First-principles data

| crystal | space group | system | theory | remark | result | measured |
|---|---|---|---|---|---|---|
| ScCo2Sn | Fm-3m | - | DFT (r2SCAN) | - | largest atomic magnetic moment 1.31 μ_B; μ_0M_s 0.00 T; magnitude of the spin polarization at the Fermi level 0.00 %; energy advantage of parallel spin alignment over the best alternative arrangement -57 meV per magnetic atom | ordered moment = 0.55 μB (for Co, magnetization at 5 K), saturation moment per atom = 0.255 μB (at 4.2 or 5 K) |
| MgPtMoO6 | I41/amd | - | PET-MAD, harmonic, on a structure that the potential relaxed and DFT didn't | - | lowest Γ-point optical phonon frequency from a machine-learned potential (negative if imaginary) 48 cm^-1; MLIP highest zone-center phonon frequency without the non-analytical correction 953 cm^-1; lowest phonon frequency at cell-doubling wavevectors from a machine-learning potential (negative if imaginary) 30 cm^-1; wavenumber of the largest imaginary mode from a machine-learned force field (written as negative, 0 if absent) 0 cm^-1; highest phonon wavenumber calculated with a machine-learning force field 953 cm^-1; mean phonon frequency ⟨ω⟩ (MLIP) 386 cm^-1 | - |
| (10-10) Ca2Si surface | P-62m | - | DFT (r2SCAN) | - | work function 2.44 eV | - |
| MnFeV2O6 | P1 | - | r2SCAN+U | - | theoretical density 4.88 g cm⁻³; energy above the convex hull of competing phases 19 meV atom⁻¹ | - |
| LuNi4Sn2 | I4/mcm | - | DFT (r2SCAN) | - | net spin moment 0.00 Bohr magnetons per atom | - |
| AgSbS2 | P4122 | - | DFT-PBEsol | - | theoretical density 5.86 g cm⁻³; energy above the convex hull of competing phases 21 meV atom⁻¹; density of states at the Fermi level 0.01 per eV per atom | AgSbS2 (miargyrite, C2/c): density = 5.29 g/cm³ (calculated from X-ray cell) |
| LiZnAsSe4 | I-4 | - | HSEsol | - | E_f -0.54 eV atom⁻¹ | - |
| Cr2O(PO4) | C2/c | - | r2SCAN+U | - | computed E_g 1.12 eV | - |
| HfFeSi3 | P63/mmc | - | DFT (r2SCAN) | the magnetic order is undecided | largest atomic magnetic moment 0.47 μ_B; μ_0M_s 0.07 T; magnitude of the spin polarization at the Fermi level 8 % | - |
| Be2Al3BO8 | P21/m | - | DFT (r2SCAN) | - | computed E_g 7.58 eV | - |
| Sr2Nb2O5 | P-1 | - | DFT (r2SCAN) | - | E_f -2.83 eV atom⁻¹ | - |
| Na3Ni(AsO4)(CO3) | P21/m | - | hybrid DFT (HSE06) | - | net spin moment 0.00 Bohr magnetons per atom | - |
| ZnHfMoO6 | P-1 | - | DFT (r2SCAN) | - | net spin moment 0.00 Bohr magnetons per atom | - |
| Ba(O2)Cl | P-4m2 | (212) surface | DFT (r2SCAN) | perhaps lowered by a distortion | specific surface energy 0.17 J/m^2 | - |
| Pd2HfO6 | Pnnm | - | DFT (r2SCAN) | - | E_f -1.51 eV atom⁻¹ | - |
| ZrNbSi | Pnma | - | DFT (r2SCAN) | - | theoretical density 6.51 g cm⁻³; energy above the convex hull of competing phases -51 meV atom⁻¹; cohesive energy of the solid 6.39 eV atom⁻¹; density of states at the Fermi level 0.56 per eV per atom | - |